First-principles data

VSnS3Se [P3m1], +3.6% shear strain between [11-20] and [1-100] by PBE+D3(BJ) => spin polarisation near the Fermi level 88.05 %, largest spin moment on one atom 1.154 μB, energy relative to the unstrained cell 3.734 meV/atom, shear stress 1.561 GPa
L12 Au3Pd, +3% [001] uniaxial strain, lateral dimensions fixed by PBEsol => mean distance to the nearest neighbour 2.848 Å, shortest distance from Pd to its first shell of neighbours 2.848 Å, longest distance from Pd to its first shell of neighbours 2.891 Å
CuGaPCl [I212121], -0.5% biaxial strain in the (001) plane by PET-OMAD-S (machine-learned potential) => energy relative to the unstrained cell 0.288 meV/atom, mean in-plane stress, positive in tension -0.444 GPa
GaInPSb [Pmm2], under biaxial strain of +1.2% in the (100) plane by SevenNet-0 (machine-learned potential) => volume 28 Å³/atom
beta-silver bismuth selenide by revPBE+D3(BJ) (remark: doubtful: the gap is so narrow that the bands may be crossed or inverted) => computed band gap 0.1 eV [experiment: AgBiSe2 (P-3m1): band gap 0.6 eV (at an unstated temperature)]
NbTaNa2O6 [Pmm2] by LAK (remark: doubtful) => electron effective mass 0.51 m_e
AlB5P6 [P-62m], at 4 GPa by PBE+D3(BJ) => lattice constant a 5.724 Å, lattice constant c 6.216 Å, density 2.512 g/cm³, mean distance to the nearest neighbour 1.882 Å, shortest distance from P to its first shell of neighbours 1.794 Å, longest distance from P to its first shell of neighbours 1.910 Å
rutile-type CaBr2 [P42/mnm], +2% uniaxial strain along [110], other dimensions held by HSE06@PBE => computed band gap 5.8 eV
Zn5MgO6 [P-4m2] by PBE => formation energy -1.6 eV/atom
rock-salt vanadium carbide by GFN1-xTB (tight binding) (remark: without LO-TO splitting) => highest zone-center phonon 429 cm-1
β-silicon nitride [P6_3/m], under biaxial strain of -0.75% in the (0001) plane by HSE06@PBE => computed band gap 5.6 eV [experiment: unstrained Si3N4 (amorphous): band gap 5.0 eV (stoichiometric)]
zinc-blende aluminum arsenide [F-43m] by r²SCAN => volume 23 Å³/atom [experiment: volume 22.67 Å³/atom (diffraction)]